Calculated properties

DFT (r2SCAN) gives K2NiF4-type dibarium stannate (uniaxial strain ε = -1% along [110]) a cell volume per atom of 16.4 Å3/atom. In the lab, unstrained Ba2SnO4 (I4/mmm) shows a volume of 16.17 Å³/atom (diffraction).

DFT (r2SCAN) predicts that tetragonal NaMg2AlS4 [I-42m] (remark: without LO-TO splitting) has a highest phonon wavenumber at q = 0 (without LO–TO splitting) of 440 cm-1.

PET-OMat-S (machine-learned potential) predicts that tetragonal Mg4NiGa [I422] has a heat of formation of -0.18 eV/atom.

PET-OMat-S (machine-learned potential) gives rhombohedral TiSiC2 [R3m] a cell volume per atom of 11.9 Å3/atom.

DFT (PBEsol) gives B2 rhodium aluminide [Pm-3m] (remark: without LO-TO splitting) a highest phonon wavenumber at q = 0 (without LO–TO splitting) of 289 cm-1.

hybrid DFT (HSE06) gives monoclinic Hg8S6TeSe [Pm] (remark: doubtful: the gap is so narrow that the bands may be inverted) a hole effective mass (harmonic mean over directions) of 0.086 m₀.

PET-OMat-S (machine-learned potential) gives rhombohedral K3Ag3Sb2 [R-3m] a B0 of 19 GPa.

HSE06+D3(BJ) predicts that tetragonal SNF [P-421c] (pressure: 4 GPa) has a calculated band gap Eg of 4.69 eV.

DFT (r2SCAN) predicts that BaCaBO3F [P-6] has a ρ_calc of 4.072 g/cm3, a mean nearest-neighbour (NN) spacing of 1.808 Å, an a of 5.236 Å, a lattice parameter c of 4.384 Å and an average distance from the Ca site to its 5 nearest neighbors of 2.309 Å.

PET-OMat-S+D3(BJ) (machine-learned potential) predicts that monoclinic In3Ga3Sb2P4 [Cm] has a longitudinal wave velocity of the polycrystalline aggregate of 4.471 km s⁻¹, a transverse elastic wave velocity in the polycrystal of 2.463 km s⁻¹ and a Debye temperature (elastic) of 278.0 K.

rVV10 gives monoclinic BiSb3S6 [Cm] (pressure: 1 GPa) an a of 19.84 Å, a cell length b of 3.963 Å, a lattice parameter c of 6.947 Å, a ρ_calc of 4.973 g/cm3, a mean nearest-neighbour (NN) spacing of 2.683 Å and a shortest center-to-vertex distance in the Bi coordination polyhedron of 2.796 Å.

DFT (r2SCAN) gives rhombohedral MgHfO3 (magnesium hafnate) [R3c] a B0 of 179 GPa.

WC gives rhombohedral Ni4Ag [R-3m] (lattice fixed to that of Pd4Ag) a density of states within about 0.2 eV of the Fermi energy of 1.831 states/eV per atom, a spin polarization ratio near the Fermi energy of -79.76 % and a largest local magnetic moment (spin contribution) of 0.725 Bohr magnetons.

DFT (r2SCAN) gives Cs2CoCl5F [I4mm] a ρ_calc of 3.344 g/cm3, a mean nearest-neighbour (NN) spacing of 2.438 Å, an a of 7.129 Å, a lattice parameter c of 10.18 Å, a ⟨dNN⟩ for F of 1.789 Å and a ⟨dNN⟩ for Cl of 2.241 Å.

DFT (PBEsol) predicts that rhombohedral LaLiSTe [R-3m] (biaxially strained by +1.5% in the (10-10) plane, cell otherwise fixed) has an E_strain of 3.588 meV/atom and a half-trace of the in-plane stress tensor (compression negative) of 1.389 GPa.

DFT (r2SCAN) gives LaTe2 [C2/m] (+1.5% uniaxial strain along [100]) a longest center-to-vertex distance in the Te coordination polyhedron of 3.360 Å.